Computed values

formula	symmetry	case	theory	result	experimental value
YbMnB4	P4/mmm, #123	-	r²SCAN	magnetic moment 0.00 μB per atom	-
potassium chlorate(VII) (KClO4)	I41/a, #88	-	r²SCAN	volume 14.9 Å³ per atom	KClO4 (Pnma): volume 14.80 Å³/atom (120 K, diffraction)
RbK2FeF6	Fm-3m, #225	-	r²SCAN+U	volume 18.4 Å³ per atom	-
FePO4	Cc	-	r²SCAN+U	largest atomic moment 3.85 μB; magnetisation 0.00 T; lead of parallel spins over the best other order -15 meV per magnetic atom	FePO4 (Pnma): ordered moment 4.15 μB (for Fe, at 2 K, by neutron diffraction, on a powder)
LaBC5	Amm2	-	r²SCAN	shear modulus 117 GPa; Young's modulus 287 GPa	-
YMn2P2	I4/mmm, #139	-	r²SCAN	density 5.38 g/cm³; cohesive energy 4.40 eV/atom; states at Fermi level 0.537 per eV per atom	-
potassium hexafluoroarsenate (KAsF6)	Fm-3m, #225	-	r²SCAN	magnetic moment 0.00 μB per atom	-
Ba2Co2O5	C2/c, #15	-	r²SCAN+U	formation energy -2.05 eV per atom	-
yttrium oxybromide (YOBr)	P4/nmm, #129	start: r²SCAN	G0W0 from r²SCAN	least direct gap by G0W0 from r2SCAN 6.76 eV; excess of the least direct gap over the band gap by G0W0 from r2SCAN 0.00 eV	-
KCo2F6	F-43m, #216	-	HSE06	largest atomic moment 3.19 μB; magnetisation 0.00 T	-
NaAgI2	Cmmm	-	HSE06	calculated band gap 2.31 eV	-
Li2FeAuAs2	P-4m2, #115	-	r²SCAN	density 6.67 g/cm³; energy above competing phases 70 meV/atom; cohesive energy 3.24 eV/atom	-
Mg3WN4	P-43m, #215	-	r²SCAN	magnetic moment 0.00 μB per atom	-
Co3F8	P-1	element: Co	r²SCAN+U+V (U and V by linear response)	largest moment of an atom by r2SCAN+U+V 3.13 μB	-
BaPb2F6	P-6	-	HSEsol	calculated band gap with spin-orbit coupling 4.83 eV; energy above competing phases 38 meV/atom	-
Cs3PO4	Cc	-	PBE	density 4.37 g/cm³; energy above competing phases 21 meV/atom; cohesive energy 4.37 eV/atom	-